First-principles data

- GeSiO4(010) surface (Cmmm, orthorhombic), film thickness 6.1 Å: HSE06@PBE EA 4.94 eV
- Sc4InN5 (R-3m), Si substituting for N (site 1 of 3), 6.67% Si: WC calculated widest band gap in the vicinity of the Fermi level 0.376 eV, calculated HOMO-LUMO energy gap ΔEHL 0.000 eV
- θ-Al2O3 (C2/m), (100) surface, 5.7 Å film: PBE EA 2.78 eV; vs measured: Al2O3 (phase not stated): electron affinity = 1.92 eV
- tetratantalum hafnium pentacarbide(100) surface (C2/m, monoclinic), film thickness 9.1 Å: PBEsol calculated band gap 0.00 eV
- ferroelectric lithium metaniobate(11-20) surface, film thickness 7.7 Å: PBEsol EA 4.30 eV; vs measured: LiNbO3 (R3c): electron affinity = 1.5 eV
- TaN, (11-20) film, about 10 Å thick, with Nb for the outermost Ta: PBE WF 4.00 eV
- GaAl2PAs2 (P3m1, trigonal), neutral interstitial phosphorus (P_i), relative to the pure elements, supercell of 24 atoms: PBEsol+D3(BJ) (remark: doubtful: it includes the strain energy of another functional's geometry) E_form 2.72 eV
- tetragonal platinous sulfide: PBEsol E_f -0.46 eV/atom; vs measured: formation enthalpy = -81.6 kJ/mol (cooperite)
- copper monoxide (P42/mmc, tetragonal), neutral interstitial oxygen (O_i), 32 atoms/cell: PBEsol maximum change in position of a host atom 0.689 Å
- SrMnSbF (P4/nmm, tetragonal): PBEsol maximum local spin moment 3.516 μ_B
- NbCoSn (I-4m2, tetragonal), nickel incorporated on the cobalt sublattice (Ni_Co), biaxial ε∥ = -1.5% on (001), doping level 1/8: PBEsol lattice parameter a 4.103 Å, lattice parameter c 5.960 Å, average bond length at the dopant site (8 nearest neighbors) 2.552 Å, relative change in volume per atom 0.178 %
- titanium(IV) oxide (P3121, trigonal): PBEsol calculated band gap 3.44 eV; vs measured: TiO2 (phase not stated): band gap = 3.04 eV
- ScAlTaVO8 (I-4, tetragonal): r²SCAN electron effective mass 1.56 m0
- sodium tetrathioarsenate(001) surface (P-421c, tetragonal), film thickness 10.8 Å: HSE06@PBE calculated band gap 2.92 eV
- GaAl3Sb4(11-20) surface (R3m, rhombohedral), film thickness 6.5 Å: BLYP+D3 (remark: doubtful: it includes the strain energy of another functional's geometry) E_surf 0.73 J m⁻²
- Ga2Al2PSb3 (R3m, rhombohedral), neutral phosphorus-on-gallium antisite defect (P_Ga) (next to 3 P and 1 Sb), relative to the pure elements, supercell of 32 atoms: PBEsol E_form 1.80 eV
- Si3C2Ge (I-4m2, tetragonal): PBEsol density of states within about 0.2 eV of the Fermi energy 0.198 states/eV per atom
- Li2TaNbO6 (R-3), (11-20) surface, 10.4 Å film: WC (remark: doubtful: it includes the strain energy of another functional's geometry) E_surf 1.19 J m⁻²
- RhRu2(10-11) surface (P-3m1, trigonal), film thickness 11.0 Å: PBE E_surf 2.84 J m⁻²
- hcp copper(10-11) surface, film thickness 9.8 Å: SCAN calculated band gap 0.00 eV; vs measured: bulk Cu (Fm-3m): band gap = 0 eV (a metal, no gap)
- Al3As2Sb (I-4m2): PBE E_f -0.35 eV/atom
- cotunnite-type plumbous fluoride(010) surface, film thickness 5.8 Å: HSE06@PBE calculated lowest direct band-gap energy E_dir 5.728 eV; vs measured: bulk PbF2 (Fm-3m): band gap = 5.84 eV (298 K, reflectance)
- GaVC2 (P63mc, hexagonal): PBEsol hole eff. mass (directional harmonic avg.) 0.748 m0, G_VRH 56.68 GPa, E_Hill 153.2 GPa, C11 290.8 GPa, C12 165.3 GPa
- HfTe2 (P-3m1), sheet, 1 layer: PBE+D3(BJ) density of states within about 0.2 eV of the Fermi energy 0.289 states/eV per atom